DFT results

According to r2SCAN+D3(BJ)-ATM, ZrTi2VSi4 (space group Pmmm) (at 12 GPa) has an electronic density of states near the Fermi level (within about 0.2 eV) of 0.515 states/eV per atom. At the PBEsol level, O3-NaCoO$_2$ (space group R$\bar{3}$m, No. 166) (+2% uniaxial strain along [1-100]) shows a c-axis lattice parameter of 15.30 Å, a crystal density of 5.049 g/cm^3, an average nearest-neighbor distance ⟨d$_{NN}$⟩ of 2.024 Å, a shortest center-to-vertex distance in the Co coordination polyhedron of 1.926 Å, a longest Co–X distance (X = first-shell neighbor) of 1.945 Å and a strain averaged over the two transverse directions of -0.489 %. As measured, unstrained NaCoO2 (O3-type layered, R-3m) has a = 2.886, c = 15.587 Å (300 K, hexagonal setting, synchrotron powder XRD). According to r²SCAN, bcc Ti has a total density of states (TDOS) at E$_F$ of 2.093 states/eV per atom and an avg. Fermi velocity v$_F$ of 2.985 10⁵ m/s. At the PBEsol level, Li$_2$VBiO$_6$ (space group R3, No. 146) (+2% biaxial strain in the (0001) plane, other dimensions held) shows a strain-induced change in total energy of 6.057 meV per atom and a mean biaxial stress (tension positive) of 4.767 GPa. According to HSE06, Cd$_2$AsI (space group R3m, No. 160) has a calculated bandgap of 0.5 eV. At the r²SCAN level, Sr$_2$NiTaO$_6$ (space group Fm$\bar{3}$m, No. 225) shows a calculated E$_g$ sampled on the k-grid (possibly larger than the full-zone gap, set to 0 when less than 0.1 eV) of 0.00 eV. According to PBEsol, Sr$_2$AlTaO$_6$ (space group C2/m, No. 12) (-1.5% uniaxial strain along [010]) has a length of lattice vector a of 9.572 Å, a length of lattice vector b of 5.422 Å, a c-axis lattice parameter of 5.527 Å, a crystal density of 6.797 g/cm^3, an average nearest-neighbor distance ⟨d$_{NN}$⟩ of 2.061 Å and a shortest center-to-vertex distance in the Ta coordination polyhedron of 1.975 Å. According to rigid-ion Morse (force field), MgZnO2 (space group R3m) has a volume per atom of 12 Å³ per atom. According to HSE06, cubic GeTe (space group Fm$\bar{3}$m, No. 225) has a calculated bandgap of 0.5 eV. Experiment gives GeTe (distorted rock salt, R3m) a band gap of 0.6 eV. According to PBEsol, Ba$_2$TiMnO$_6$ (space group P4/mmm, No. 123) (remark: not the ground state; doubtful: it includes the strain energy of another functional's geometry) has an enthalpy of formation of -2.9 eV/atom. At the PBEsol level, GaInO$_3$ (space group R32, No. 155) (+1.5% uniaxial strain along [0001]) (remark: doubtful) shows a hole conductivity effective mass (directional harmonic mean) of 2.350 m_0. At the r2SCAN+D3(BJ) level, In2SeS (space group P-6m2) (+2% biaxial strain in the (0001) plane) shows a volume per atom of 29 Å³ per atom. At the PBE+U level, Rb$_6$Mn$_2$O$_7$ (space group P2$_1$/c, No. 14) shows a largest local magnetic moment (spin contribution) of 2.880 μ_B. According to PET-OMat-S (machine-learned potential), Co$_{10}$Rh$_5$Ni (space group Pm, No. 6) has a shear modulus (VRH average) of 87.14 GPa and an E$_{Hill}$ of 212.3 GPa. At the GFN1-xTB (tight binding) level, ZrS$_2$ (space group P2$_1$/c, No. 14) shows a hole conductivity effective mass (directional harmonic mean) of 0.745 m_0. According to LDA, Pb5S4Se (space group I4/mmm) has a length of lattice vector a of 4.167 Å, a c-axis lattice parameter of 29.44 Å, a crystal density of 8.076 g/cm^3 and an average nearest-neighbor distance ⟨d$_{NN}$⟩ of 2.920 Å. According to MACE-MPA-0 (machine-learned potential), CuCr$_2$S$_2$Te$_2$ (space group Cm, No. 8) (-0.75% biaxial strain in the (100) plane) has a volume per atom of 21 Å³ per atom. According to WC, ordered CdS$_{0.5}$Se$_{0.5}$ (space group P4/mmm, No. 123) (+2% biaxial strain in the (001) plane) (remark: doubtful) has an electronic density of states near the Fermi level (within about 0.2 eV) of 0.120 states/eV per atom. At the AM05 level, tetragonal RuHfSr3O7 (space group I4mm) (remark: doubtful: the run may have ended in a false, metastable or unconverged electronic or spin state) shows a total magnetic moment per atom of 0.0 μ_B/atom. At the GFN1-xTB (tight binding) level, trigonal Ti$_2$C (space group R$\bar{3}$m, No. 166) shows a volume per atom of 13 Å³ per atom. According to MACE-MPA-0+D3(BJ) (machine-learned potential), HfTi$_2$SiO$_8$ (space group Pm, No. 6) (+1.5% uniaxial strain along [010]) has a volume per atom of 10 Å³ per atom. At the PBEsol level, Cu3PS4 (space group P21) shows an electronic density of states near the Fermi level (within about 0.4 eV) of 0.464 states/eV per atom and a configurational energy (Pmn21 ordering taken as zero) of 122.3 meV per atom. At the EAM (force field) level, ordered W$_{0.5}$Mo$_{0.5}$ (space group Cmmm, No. 65) (-2% biaxial strain in the (010) plane) shows a strain-induced change in total energy of 21.57 meV per atom and a mean biaxial stress (tension positive) of -11.25 GPa. At the LAK level, ordered CdS$_{0.8}$Se$_{0.2}$ (space group R3m, No. 160) shows an electron effective mass m* of 0.17 m_0. According to SevenNet-0+D3(BJ) (machine-learned potential), Sr$_2$ZrHfO$_6$ (space group Pmm2, No. 25) (remark: without LO-TO splitting) has an ω$_{max}$(Γ) of 784 1/cm. According to LAK, ZnSnN$_2$ (space group P2$_1$/c, No. 14) (remark: doubtful: it includes the strain energy of another functional's geometry) has a ΔE relative to Ima2 of -353.7 meV per atom. According to SevenNet-l3i5 (machine-learned potential), HgZnSeTe (space group R3m) (-2% biaxial strain in the (10-10) plane) has a strain-induced change in total energy of 4.466 meV per atom and a mean biaxial stress (tension positive) of -1.180 GPa. At the PBEsol level, ZrCrN2 (space group P4/mmm) shows an electronic density of states near the Fermi level (within about 0.2 eV) of 0.352 states/eV per atom, an avg. Fermi velocity v$_F$ of 5.739 10⁵ m/s, a spin polarization around the Fermi energy of 21.73 % and a largest local magnetic moment (spin contribution) of 2.414 μ_B. According to GFN1-xTB (tight binding), Ge2Si (space group C2/m) has a volume per atom of 24 Å³ per atom. At the r²SCAN level, Mo$_2$Pt$_4$NiSi$_5$ (space group Pm, No. 6) (+2% uniaxial strain along [001]) shows an electronic density of states near the Fermi level (within about 0.4 eV) of 0.421 states/eV per atom, a strain-induced change in total energy of 3.351 meV per atom and a uniaxial stress (tension positive) of 3.769 GPa. According to r²SCAN, LaAgSb2 (space group P4/nmm) has an electronic density of states near the Fermi level (within about 0.2 eV) of 0.231 states/eV per atom. According to rVV10, Ga2B2N3As (space group Pmm2) (at 4 GPa) has a length of lattice vector a of 3.082 Å, a length of lattice vector b of 6.406 Å, a c-axis lattice parameter of 5.402 Å, a crystal density of 4.328 g/cm^3, an average nearest-neighbor distance ⟨d$_{NN}$⟩ of 1.718 Å and a shortest center-to-vertex distance in the B coordination polyhedron of 1.479 Å.